Calculated properties

Q: What does rMS-RPBEl give for orthorhombic In₄AsSb₃ in Pmm2?
A: The energy of formation is -0.13 eV/atom.

Q: What does optB88-vdW give for tetragonal LaNiZnGa₂ in I4̄m2 (remark: doubtful: it includes the strain energy of another functional's geometry)?
A: The energy of formation is -0.51 eV/atom.

Q: What does PET-OMAD-S (machine-learned potential) give for tetragonal LiIn₃ in I4/mmm?
A: The energy of formation is -0.16 eV/atom.

Q: What does optB88-vdW give for tetragonal Ca₂AgIn in P4/mmm?
A: The energy of formation is -0.44 eV/atom.

Q: What does PET-OMAD-S (machine-learned potential) give for monoclinic Mg₂Zn₃CdSe₄Te₂ in Cm?
A: The energy of formation is -0.66 eV/atom.

Task: estimate the DFT (LDA) result for tetragonal Cu₂CdI₄ in I4̄2m.
Answer: energy of formation -0.59 eV/atom

Task: estimate the optB88-vdW result for TiV2Sb in P42/mmc (remark: doubtful: it includes the strain energy of another functional's geometry).
Answer: energy of formation -0.19 eV/atom

Task: estimate the DFT-PBEsol result for LaTlSSe in P-6m2.
Answer: energy of formation -1.44 eV/atom

Task: estimate the mBEEF result for trigonal ScGaAl₂N₄ in P3m1.
Answer: energy of formation -1.34 eV/atom

Q: What does DFT (LDA) give for orthorhombic CrAl in Cmcm (remark: doubtful: it includes the strain energy of another functional's geometry)?
A: The energy of formation is 0.14 eV/atom.

Q: What does hybrid DFT (HSE06) give for tetragonal BaSr₂MgO in P4/mmm?
A: The energy of formation is -1.04 eV/atom.

Q: What does PET-MAD-S 1.6 (machine-learned potential) give for orthorhombic Sr₃PbS₄ in Pmmm?
A: The energy of formation is -2.06 eV/atom.

Task: estimate the PET-MAD-S 1.6 (machine-learned potential) result for Mg2LaYSc2Pt4 in C222.
Answer: energy of formation -1.06 eV/atom

Task: estimate the DFT (r2SCAN) result for hexagonal HfZr₂O₃ in P6̄2c.
Answer: energy of formation -2.86 eV/atom

Task: estimate the hybrid DFT (HSE06) result for cubic Mo₆AlSi in Pm3̄.
Answer: energy of formation -0.30 eV/atom

Q: What does DFT (r2SCAN) give for hexagonal Cs₂CdZnP₂ in P6̄m2?
A: The energy of formation is -0.45 eV/atom.

Task: estimate the DFT (r2SCAN) result for orthorhombic Zn₄S₃Te in Pmm2 (remark: doubtful: it includes the strain energy of another functional's geometry).
Answer: energy of formation -0.62 eV/atom

Task: estimate the GAM result for cubic Hg₇Sn in Fm3̄m.
Answer: energy of formation 0.15 eV/atom

Task: estimate the PET-OMAD-S (machine-learned potential) result for tetragonal tungsten phosphide in I4₁md.
Answer: energy of formation -0.45 eV/atom

Task: estimate the WC result for roquesite (copper indium sulfide).
Answer: energy of formation -0.52 eV/atom
Experiment gives it a formation enthalpy of -222 kJ/mol, or -0.574 eV per atom (give or take 0.034, from 902 to 1,110 K, by Knudsen-cell mass spectrometry).

Task: estimate the PET-OMat-S (machine-learned potential) result for hexagonal Hf₂InN in P6₃/mmc.
Answer: energy of formation -1.05 eV/atom

Task: estimate the DFT (r2SCAN) result for orthorhombic Ga₄AlN₅ in Imm2.
Answer: energy of formation -0.84 eV/atom

Q: What does DFT (LDA) give for orthorhombic Ca₂MgZnGa₄Al₂ in C222?
A: The energy of formation is -0.39 eV/atom.

Q: What does DFT (LDA) give for tetragonal InGaAl₂P₄ in P4̄m2 (remark: doubtful: it includes the strain energy of another functional's geometry)?
A: The energy of formation is -0.44 eV/atom.